| Compound | Space group | System | Method | Remark | Result | measured |
|---|---|---|---|---|---|---|
| Li2BeSiS4 | I-4 | - | r2SCAN+rVV10 | - | theoretical Kane energy at the minimum direct band gap 0.00 eV | - |
| (101̄1) rhombohedral Fe₃Ge₂ surface | R3̄m, rhombohedral | - | r²SCAN | - | surface energy 1.41 J/m2 | - |
| monoclinic Ca₂Si₃O₈ | C2/m, monoclinic | - | BSE on r2SCAN | - | O K-edge linear dichroism 1.61 Mb; energy of the first O K-edge peak below the conduction band minimum (BSE) -1.9 eV | - |
| tetragonal LuBa₂O₄ | I4/mmm, tetragonal | - | Meep, on r2SCAN | - | wire-grid polarizer extinction ratio at 248 nm 1.1 dB; transmission of the wire grid at 248 nm 96 % | - |
| defect chalcopyrite In₂HgTe₄ | - | - | r2SCAN+rVV10 | - | theoretical lowest direct bandgap 0.96 eV | band gap = 0.86 eV |
| orthorhombic AIS (AgInS₂) | Pna2₁, orthorhombic | temperature: 600, bands: hse06, carriers: electrons, doping: 19 | strained cells' stresses (r2SCAN) | - | longitudinal elastic modulus (AMSET input) 78 GPa | - |
| monoclinic nitronium tetranitratoaurate (Au(NO₂)(NO₃)₄) | P2₁/c, monoclinic | - | r2SCANh | - | theoretical lowest direct bandgap 3.38 eV; D_calc 3.17 g/cm³; decomposition energy (negative if stable) -44 meV per atom | - |
| (101̄1) hexagonal GaZr₂N surface | P6₃/mmc, hexagonal | - | r²SCAN | - | surface energy 1.70 J/m2 | - |
| triclinic Al₂MgSi₂O₈ | P1̄, triclinic | - | r2SCAN+rVV10 | - | average volume per atom 11.8 Å3/atom | - |
| cubic MnV₆Ge | Pm3̄, cubic | - | r²SCAN | - | average volume per atom 13.1 Å3/atom | - |
| monoclinic Ni₃Pr₄C₅ | C2/m, monoclinic | - | r2SCAN, for the best-conducting or the mean polarisation | above a zero of ε1 at 3.28 eV that is too damped to count | energy ħω_pl of the lowest plasma resonance (highest-conductivity or mean polarisation) 13.85 eV | - |
| columbite-type magnesium metavanadate | - | - | r²SCAN | - | D_calc 4.07 g/cm³; decomposition energy (negative if stable) 21 meV per atom; atomisation energy per atom 5.78 eV/atom | - |
| tetragonal MgLi₂SiSe₄ | I4̄2m, tetragonal | - | r2SCAN+rVV10 | - | average volume per atom 23.1 Å3/atom | - |
| rhombohedral In₃Se₄ | R3̄m, rhombohedral | - | r2SCAN+rVV10 | - | average volume per atom 25.2 Å3/atom | - |
| B3 magnesium sulphide | - | - | r²SCAN | - | D_calc 2.06 g/cm³; decomposition energy (negative if stable) 31 meV per atom; atomisation energy per atom 3.98 eV/atom | MgS (Fm-3m): density = 2.68 g/cm³ (pycnometry), cohesive energy = 4 eV per atom (from formation heats) |
| monoclinic Ta₄Cu₂O₁₁ | C2/c, monoclinic | - | derived from AMSET without the carriers' screening of phonons (r2SCAN's bands fitted to HSE06's, with spin-orbit coupling), and from the phonons' Boltzmann equation (r2SCAN) | - | ZT_max (p-type, T = 900 K, κph scaled from 300 K) 0.112 | - |
| (130) tetragonal SnCdCs₂Te₄ surface | I4̄, tetragonal | - | r²SCAN | - | surface energy 0.25 J/m2 | - |
| ErBiO3 | R3c | - | r2SCANh | 4f moments left out | net spin moment 0.00 μB/atom | - |
| cubic AlY₃O | Pm3̄m, cubic | - | r2SCAN+U | - | rigidity modulus 54 GPa; Young's modulus 136 GPa | - |
| (111) alpha-germanium surface | - | - | r²SCAN | - | surface energy 1.35 J/m2 | surface energy = 1.06 J/m² ((111) face, specific surface energy of cleavage plane, near liquid nitrogen temperature) |
| tetradymite (Bi₂Te₂S) | - | - | r2SCAN+rVV10 | without LO-TO splitting | highest-frequency Γ mode without LO–TO splitting 203 1/cm | - |
| CaGa2GeN4 | I-42m | - | HSE | - | net spin moment 0.00 μB/atom | - |
| hexagonal Ta₂CdN₃ | P6₃/mcm, hexagonal | - | r²SCAN | - | average volume per atom 11.2 Å3/atom | - |
| monoclinic ZrAgCsTe₃ | P2₁/m, monoclinic | - | HSE | - | theoretical lowest direct bandgap 0.76 eV | - |
| In2AlSb3 | I-4m2 | - | HSE | - | theoretical lowest direct bandgap 0.85 eV | - |
| monoclinic SnO₅S | C2/c, monoclinic | - | HSE | - | average volume per atom 13.3 Å3/atom | - |
| orthorhombic MgLi₃Ge | Cmcm, orthorhombic | - | r2SCAN+rVV10 | - | ωp (E ∥ a) 3.82 eV; plasma frequency along the b axis 3.27 eV; plasma energy along the c direction 3.94 eV; maximum directional plasma frequency ωp,max 3.94 eV | - |
| tetragonal ZnAg₂GeTe₄ | I4̄, tetragonal | - | r2SCAN+rVV10 | - | E_f -0.18 eV/atom | - |
| inverse spinel NFO | Imma, orthorhombic | gap: HSE06, wavelength: 589, thickness: 50 | r2SCAN+U with independent particles and HSE06's gap, where absorption reaches 1 per μm | by direct transitions alone, 0.56 eV above the indirect gap | optical absorption edge taken at α = 1 μm⁻¹ 3.15 eV | - |
| tetragonal Pt₃Ge | I4/mcm, tetragonal | - | r²SCAN | - | E_f -0.31 eV/atom | - |
| BaCa2O3 | P-3m1 | temperature: 300 | HSE | - | lattice thermal conductivity along the most conductive direction at 300 K from the Boltzmann transport equation with HSE06 4.11 W/(m·K); average isotopically pure lattice thermal conductivity at 300 K (BTE, HSE06) 3.84 W/(m·K); Γ_4ph/Γ_total of heat-carrying modes (300 K, BTE, HSE06) 10.8 %; phonon mean free path at 50% cumulative lattice thermal conductivity at 300 K (BTE, HSE06) 8.4 nm; κ_lat (a axis, 300 K, HSE06 BTE) 4.11 W/(m·K); HSE06 phonon thermal conductivity in the b direction at 300 K from Boltzmann transport theory 4.11 W/(m·K) | - |
| chalcopyrite MgSiAs2 | I-42d | - | r2SCAN+rVV10 | - | r2SCAN Boltzmann-transport lattice thermal conductivity κl along the best-conducting direction at 300 K 19.88 W/(m·K); gain in phonon thermal conductivity at 300 K on removing isotope scattering (r2SCAN with a dispersion correction) 1.1 % | - |